First-principles data

| crystal | space group | functional | volume by AFQMC [Å³ per atom] | correction by AFQMC to the volume [%] | bulk modulus by AFQMC [GPa] | experiment |
|---|---|---|---|---|---|---|
| SrCd2O3 | Immm | AFQMC on the volume (with the RPA's size correction) | 14.15 | -0.9 | 129 | - |
| Be2SiO4 | I-42d | AFQMC on the volume (with the RPA's size correction) | 8.16 | 0.7 | 201 | Be2SiO4 (R-3): volume 8.85 Å³/atom (diffraction), bulk modulus 212.8 GPa (isotropic average of measured elastic constants) |
| barium indium niobate | Fm-3m | AFQMC on the volume (with the RPA's size correction) | 14.16 | -1.2 | 165 | - |
| BaTh2O2N2 | R-3m | AFQMC on the volume (with the RPA's size correction) | 17.72 | -0.3 | 135 | - |
| thortveitite (scandium disilicate) | C2/m | AFQMC on the volume (with the RPA's size correction) | 11.48 | -0.2 | 173 | volume 11.47 Å³/atom (diffraction) |
| F6 Ra1 Si1 | F-43m | AFQMC on the volume (with the RPA's size correction) | 16.82 | -1.4 | 35 | - |
| ScAsO4 | I41/a | AFQMC on the volume (with the RPA's size correction) | 10.24 | -0.8 | 176 | - |